First-principles data

Formula	Space group	System	Theory	Remark	Result	experimental value
V2Fe	P-3m1, No. 164	pressure: 5 GPa	hybrid DFT (HSE06)	-	average DOS within approximately ±0.2 eV of the Fermi level 0.253 states/eV per atom	-
Rb2NaHgF6	Fm-3m	-	DFT (r2SCAN)	doubtful: the average over energy may be far from the value at the Fermi level itself, and can even change the other way	average DOS within approximately ±0.2 eV of the Fermi level 0.841 states/eV per atom	-
NaGeSb	P63mc, No. 186	-	DFT (PBEsol)	-	mean atomic volume 27.4 A^3/atom	-
Hg7Sn	Fm-3m, No. 225	-	DFT (r2SCAN)	without LO-TO splitting	highest optical phonon frequency at Γ 80 cm-1	-
In3Ga2Al2As7	I-4m2, No. 119	-	PET-OMAD-S (machine-learned potential)	-	lowest zone-center optical phonon frequency (negative if imaginary) 37.28 cm-1	-
Cu2Si	P-62m	-	DFT (LDA)	-	average DOS within approximately ±0.2 eV of the Fermi level 0.213 states/eV per atom	-
Ta2NbRu6Pt3	C2/m, No. 12	-	DFT (PBEsol)	-	isotropic aggregate V_P 5.887 km s⁻¹; transverse wave speed c_T in a polycrystalline solid 3.361 km s⁻¹; Debye temperature Θ_D from the average sound velocity 455.6 K	-
Ag3Tl3Te5Se	Cm, No. 8	-	DFT (r2SCAN)	-	ΔH_f -0.13 eV per atom	-
MgAcSiBr	R-3m, No. 166	-	r2SCAN+D3(BJ)	-	m_h* (harmonic average over directions) 0.716 m₀	-
Ta2VB4	Immm, No. 71	-	DFT (r2SCAN)	-	lowest zone-center optical phonon frequency (negative if imaginary) 157.7 cm-1	-
Ga2AlPAs2	I-4m2, No. 119	biaxially strained by +1.6% in the (001) plane, cell otherwise fixed	DFT (PBEsol)	-	E(ε) − E(0) 5.432 meV/atom; avg. in-plane stress (+ = tension) 2.536 GPa	-
BaNiBiO6	P312, No. 149	lattice parameters set to BaPtBiO6 values	DFT (r2SCAN)	-	lowest zone-center optical phonon frequency (negative if imaginary) 61.55 cm-1	-
Pb2Cd2SSe3	R3m	-	DFT (PBEsol)	-	electron band mass 0.18 m₀	-
uzonite (tetraarsenic pentasulfide)	-	pressure: 2 GPa	HSE06+D3(BJ)	-	theoretical band gap 2.06 eV	-
Sc2O2Te	P-3m1	-	DFT (PBEsol)	-	c33 207.2 GPa; c44 73.62 GPa; Poisson's ratio (Voigt–Reuss–Hill average) 0.279; isotropic aggregate V_P 6.178 km s⁻¹; transverse wave speed c_T in a polycrystalline solid 3.419 km s⁻¹; Debye temperature Θ_D from the average sound velocity 454.6 K	-
ScAlPAs	P-4m2, No. 115	-	hybrid DFT (HSE06)	-	theoretical band gap 1.75 eV	-
half-Heusler VFeSb	-	pressure: 2.5 GPa	DFT (LDA)	-	lowest zone-center optical phonon frequency (negative if imaginary) 234.1 cm-1	-
Cd3SnS2Se2	Cmmm, No. 65	lattice parameters set to Pb3SnS2Se2 values	DFT (PBEsol)	-	lowest zone-center optical phonon frequency (negative if imaginary) -111.6 cm-1	-
chalcopyrite beryllium silicon nitride	I-42d, No. 122	biaxially strained by +2% in the (110) plane	DFT (PBEsol)	-	mean atomic volume 8.6 A^3/atom	unstrained BeSiN2 (Pna21): volume = 8.36 Å³/atom (diffraction)
Rb2HfBrI5	I4mm	on the lattice of Cs2HfBrI5	DFT (r2SCAN)	without LO-TO splitting	highest optical phonon frequency at Γ 191 cm-1	-
Sb4AsPS4	Cm, No. 8	-	MS0	doubtful: it includes the strain energy of another functional's geometry	mixing energy relative to Sb2AsS2 and Sb2PS2 in the C2/m structure 4.777 meV/atom	-
Ti5S2Se6Te2	P3m1, No. 156	-	DFT (LDA)	-	average DOS within approximately ±0.4 eV of the Fermi level 0.504 states/eV per atom	-
Sc3Te2Se	P-3m1	-	hybrid DFT (HSE06)	-	compression modulus 73 GPa	-
CdAgCl3	P-31m	-	DFT (LDA)	-	electron band mass 0.29 m₀	-
Lu2InGaN4	Amm2, No. 38	-	DFT (PBEsol)	-	shear modulus (VRH average) 41.93 GPa; E_Hill 114.2 GPa; Poisson's ratio (Voigt–Reuss–Hill average) 0.361; isotropic aggregate V_P 4.843 km s⁻¹; transverse wave speed c_T in a polycrystalline solid 2.256 km s⁻¹	-
Ge3C	P3m1, No. 156	-	TM	-	ΔH_f 0.53 eV per atom	-
SnSiO4	Cmmm, No. 65	+1.5% [001]/[010] shear strain	hybrid DFT (HSE06)	-	theoretical direct band gap 4.104 eV	-
RbCaSbI6	P312, No. 149	biaxially strained by +1.5% in the (0001) plane	hybrid DFT (HSE06)	without LO-TO splitting	highest optical phonon frequency at Γ 178 cm-1	-
Mg3Hf2TiIr3Ga3	Imm2, No. 44	-	hybrid DFT (HSE06)	-	ΔH_f -0.68 eV per atom	-
RbAgSe	P4/nmm, No. 129	-	DFT (r2SCAN)	-	maximum phonon frequency at Γ (simulation cell) 138.9 cm-1	-
LaPdAgGa2	I-4m2, No. 119	-	DFT (r2SCAN)	-	mean atomic volume 20.4 A^3/atom	-
gold	-	ε_[001] = -3%, uniaxial	DFT (r2SCAN)	-	basal-plane ρλ 8.433 10⁻¹⁶ Ω m²; bulk resistivity × MFP, c direction 8.607 10⁻¹⁶ Ω m²	-